Simulation summary

[revTPSS] MnCoB₂ in P2₁/m: magnetic moment = 0.50 μB/atom [experimental value: Co0.5Mn0.5B (alloy, Pnma): saturation moment per atom 0.4245 μB (VSM)]
[DFT-PBE] ordered Mg₂Si₀.₅Ge₀.₅ in P4/mmm, -3% axial strain in the [100] direction: energy relative to the unstrained cell = 6.426 meV/atom, uniaxial stress, positive in tension = -3.060 GPa
[DFT-PBE] cerussite (PbCO3) in Pnma, +1% biaxial strain in the (001) plane: energy relative to the unstrained cell = 0.361 meV/atom, mean in-plane stress, positive in tension = 0.616 GPa
[PBE+U] PbFeMoO₅ in P1̄: lattice constant a = 5.967 Å, lattice constant b = 7.093 Å, lattice constant c = 8.173 Å
[PW91] Ag5CuGe2 in Pmm2: density of states within about 0.2 eV of the Fermi level = 0.274 states/eV per atom
[DFT (LDA)] Pb₂NbSnO₆ in P4/mmm: density of states within about 0.2 eV of the Fermi level = 0.371 states/eV per atom
[MACE-MPA-0 (machine-learned potential)] ordered Hf₀.₈Zr₀.₂N in R3̄m: volume = 11.8 Å³/atom
[DFT-PBEsol] SnPd₃ in Pm3̄m, at the lattice parameters of CoPd₃ (remark: doubtful): density of states within about 0.2 eV of the Fermi level = 0.235 states/eV per atom
[DFT-PBEsol] Ba₂ZrSnO₆ in Fm3̄m: computed band gap = 4.33 eV [experimental value: BaZr0.5Sn0.5O3 (alloy, Pm-3m): band gap 4.2 eV (UV-vis diffuse reflectance at room temperature)]
[DFT-PBEsol] GaAlPSb in Pmm2: computed band gap = 0.22 eV
[PET-MAD-S 1.6+D3(BJ) (machine-learned potential)] InGa₅S₆ in Cm (remark: without LO-TO splitting): highest zone-center phonon = 374 cm-1
[HSE06@PBE] SnSSe in C2/m: computed smallest direct gap = 1.702 eV
[DFT (LDA)] PtCuSn₂ in P3̄m1, (0001)-plane biaxial strain: +2%: computed band gap = 0.00 eV
[WC] cubic spinel CuCr₂O₄ (remark: doubtful: it includes the strain energy of another functional's geometry): formation energy = -1.75 eV/atom [experimental value: CuCr2O4 (tetragonal, I41/amd): formation enthalpy -1293.3 kJ/mol (298 K)]
[MACE-MPA-0 (machine-learned potential)] WSeO₆ in P4/mmm: volume = 13.6 Å³/atom
[PET-OMat-S (machine-learned potential)] CsB2C6 in Amm2, -0.8% uniaxial strain along [010]: energy relative to the unstrained cell = 1.207 meV/atom, uniaxial stress, positive in tension = -2.980 GPa
[DFT-PBEsol] TaW3C2 in P63/mmc, at 8 GPa: density of states within about 0.4 eV of the Fermi level = 0.657 states/eV per atom
[MACE-MPA-0 (machine-learned potential)] SrInSn in P6₃/mmc: lowest optical phonon at the zone centre (negative if imaginary) = 32.21 cm⁻¹
[SevenNet-0 (machine-learned potential)] C15 HfV₂, (001)-plane biaxial strain: +1%: volume = 16.4 Å³/atom [experimental value: unstrained HfV2 (Fd-3m): volume 16.80 Å³/atom (diffraction)]
[DFT-PBE] In2Al2As2SbP in P1, P1 order with 67% unlike pairs: electron effective mass = 0.05 m_e
[DFT-r2SCAN] CdSnSi₂O₆ in C2/c, (001)-plane biaxial strain: +2.4% (remark: doubtful): hole mass (harmonic mean over directions) = 1.609 m_e
[DFT-r2SCAN] Ta₂NbP₃ in P3̄m1: density of states within about 0.2 eV of the Fermi level = 0.590 states/eV per atom, shear modulus (Hill average) = 92.42 GPa, Young's modulus (Hill average) = 237.4 GPa, elastic constant C11 = 305.9 GPa, elastic constant C12 = 109.0 GPa, elastic constant C13 = 142.1 GPa
[GFN1-xTB (tight binding)] NbWS₄ in Cm, (100)-plane biaxial strain: -1.2%: volume = 16.0 Å³/atom
[SevenNet-l3i5 (machine-learned potential)] AuGaSSe in R3m: formation energy = -0.13 eV/atom
[DFT-r2SCAN] TiTa₂NbO₈ in Immm, under uniaxial strain of +3% in the [100] direction, other dimensions fixed: mean distance to the nearest neighbour = 2.033 Å, shortest distance from Nb to its first shell of neighbours = 2.063 Å, longest distance from Nb to its first shell of neighbours = 2.069 Å
[revPBE] TaMo in Cmmm: density of states within about 0.2 eV of the Fermi level = 0.731 states/eV per atom, mean Fermi velocity = 6.460 10⁵ m/s
[DFT-PBE] W₂ZrS₃Se₃, two-dimensional crystal: mean distance to the nearest neighbour = 2.497 Å, height between the outermost atoms = 3.441 Å, lattice constant a = 3.368 Å, lattice constant b = 17.59 Å, mean distance from the Zr site to its 6 nearest neighbours = 2.581 Å
[DFT-PBE] Cs₂AgInCl₆ double perovskite, +4.5% (001) biaxial strain, out-of-plane dimension fixed: computed smallest direct gap = 1.339 eV
[DFT (LDA)] Pb₂SnZrS₂O₄ in I4/m: formation energy = -1.72 eV/atom
[optB86b-vdW] HfGeSi₂O₈ in Pmmm: hole mass (harmonic mean over directions) = 1.709 m_e
[r2SCAN+D3(BJ)] BiGaSe₂Te in R3m: volume = 27.3 Å³/atom
[DFT-PBEsol] Ge₂Si in Imm2 (remark: without LO-TO splitting): highest zone-center phonon = 402 cm-1